Calculations on Y$_{8}$CuP$_{5}$S$_{3}$ (P6$_{3}$/mmc) with r2SCAN meta-GGA yield a bulk modulus B$_{0}$ of 96 GPa.
Calculations on Cd2SiO4 (Fd-3m) with r2SCAN meta-GGA yield a bulk modulus B$_{0}$ of 176 GPa. When Cd2SiO4 (Fddd) is measured, the bulk modulus is 119.2 GPa (single crystal, 298 K, single-crystal X-ray diffraction in a diamond-anvil cell to 9.51 GPa).
Calculations on Nb$_{3}$Mo$_{2}$TcAl$_{2}$ (C2) with r2SCAN meta-GGA yield a bulk modulus B$_{0}$ of 206 GPa.
With r²SCAN+rVV10, we obtain for Os$_{3}$O$_{8}$Br$_{2}$ (I4/mmm) a bulk modulus B$_{0}$ of 103 GPa.
Calculations on La$_{2}$Zn$_{6}$Ge$_{3}$ (P$\bar{6}$2m) with r2SCAN meta-GGA yield a bulk modulus B$_{0}$ of 82 GPa.
Calculations on MgTi$_{3}$N$_{4}$ (Pm$\bar{3}$m) with r2SCAN meta-GGA yield a bulk modulus B$_{0}$ of 270 GPa.
Calculations on trimanganese silicide (I4/mmm) with r2SCAN meta-GGA yield a bulk modulus B$_{0}$ of 150 GPa.
Calculations on BiGaSb$_{2}$O$_{8}$ (C2/c) with r2SCAN meta-GGA yield a bulk modulus B$_{0}$ of 145 GPa.
Calculations on LuHfCN (P4/mmm) with r2SCAN meta-GGA yield a bulk modulus B$_{0}$ of 214 GPa.
With r2SCAN meta-GGA, we obtain for Cu$_{4}$Zn$_{5}$Al (P4/m) a bulk modulus B$_{0}$ of 128 GPa.
With r2SCAN meta-GGA, we obtain for AgZn2InS4 (Pmn21) a bulk modulus B$_{0}$ of 68 GPa.
Calculations on beryllium arsenide (Ia$\bar{3}$) with r2SCAN meta-GGA yield a bulk modulus B$_{0}$ of 84 GPa.
With r2SCAN meta-GGA, we obtain for Ca$_{2}$Ir$_{3}$In (R$\bar{3}$m) a bulk modulus B$_{0}$ of 137 GPa.
With r2SCAN meta-GGA, we obtain for AlBN$_{2}$ (I$\bar{4}$2d) a bulk modulus B$_{0}$ of 279 GPa.
With r²SCAN+rVV10, we obtain for La$_{3}$BiO (Pm$\bar{3}$m) a bulk modulus B$_{0}$ of 77 GPa.
With r2SCAN meta-GGA, we obtain for CsCo$_{2}$As$_{2}$ (I4/mmm) a bulk modulus B$_{0}$ of 53 GPa.
With r2SCAN meta-GGA, we obtain for ScHf4Ir3Pt2Sn2Bi2Te (Imm2) a bulk modulus B$_{0}$ of 145 GPa.
With r2SCAN meta-GGA, we obtain for delafossite copper scandium oxide (R$\bar{3}$m) a bulk modulus B$_{0}$ of 150 GPa.
With r2SCAN meta-GGA, we obtain for iron thiogermanate (P$\bar{4}$2m) a bulk modulus B$_{0}$ of 51 GPa.
Calculations on Ag$_{3}$Sn$_{2}$Si$_{3}$P$_{6}$ (I$\bar{4}$3m) with r²SCAN+rVV10 yield a bulk modulus B$_{0}$ of 80 GPa.
Calculations on Hf$_{2}$TaCo$_{20}$B$_{6}$ (Fm$\bar{3}$m) with r2SCAN meta-GGA yield a bulk modulus B$_{0}$ of 226 GPa.
Calculations on Mg$_{2}$OsAg (Fm$\bar{3}$m) with r2SCAN meta-GGA yield a bulk modulus B$_{0}$ of 110 GPa.
With r²SCAN+U, we obtain for Nb7V2O10 (P4/mmm) a bulk modulus B$_{0}$ of 235 GPa.
Calculations on YBeSiN3 (Cc) with r2SCAN meta-GGA yield a bulk modulus B$_{0}$ of 148 GPa.